First-principles data

Formula; Space group; Case; Theory; Result; experiment
triclinic YLu3S8; P1, No. 1; lattice parameters set to YSc3S8 values; PBE0; theoretical band gap 3.27 eV; -
rhombohedral LiTi2C; R3m, No. 160; -; DFT-HSE06; "density of states within about 0.2 eV of the Fermi energy 0.703 states/eV per atom; average band velocity magnitude at EF 2.467 10⁵ m/s"; -
tetragonal Nb2Ni3RhAl6; I4mm, No. 107; at p = 10 GPa; PET-MAD-S 1.6 (machine-learned potential); lowest zone-centre optic mode frequency (negative when imaginary) 137.3 cm^-1; -
chalcopyrite silver gallium selenide; -; -; DFT-HSE06; cell volume per atom 25.1 Å³ per atom; volume = 24.26 Å³/atom (diffraction)